First-principles data

cubic titanium mononitride (Fm$\bar{3}$m, #225), in the unit cell of ZrN by r2SCAN => bulk elastic modulus 88 GPa [experiment: unstrained TiN (cubic, Fm-3m): bulk modulus 325 GPa]
tetragonal GaN$_{4}$Sc$_{3}$ (P4/mmm, #123) by PET-OMat-S (machine-learned potential) => bulk elastic modulus 190 GPa
rhombohedral PbSe$_{2}$Sn (R$\bar{3}$m, #166), in the unit cell of PbSnS$_{2}$ by PBEsol => bulk elastic modulus 84 GPa
bcc strontium by r2SCAN => bulk elastic modulus 10 GPa [experiment: Sr (Fm-3m): bulk modulus 12 GPa]
tetragonal ClILi$_{6}$O$_{2}$ (P4/mmm, #123) by MACE-MPA-0 (machine-learned potential) => bulk elastic modulus 44 GPa
monoclinic Se$_{4}$WZr (Pc, #7) by GFN1-xTB (tight binding) (remark: doubtful: it relaxed to a cell whose proportions differ from the given one's by over 8%) => bulk elastic modulus 50 GPa
hexagonal BaO$_{3}$Re (P6$_{3}$mc, #186) by MACE-MPA-0 (machine-learned potential) (remark: doubtful: it relaxed to a cell whose proportions differ from the given one's by over 8%) => bulk elastic modulus 59 GPa
zinc-blende InP (F-43m) by PBE => bulk elastic modulus 59 GPa [experiment: bulk modulus 71 GPa (from measured elastic constants)]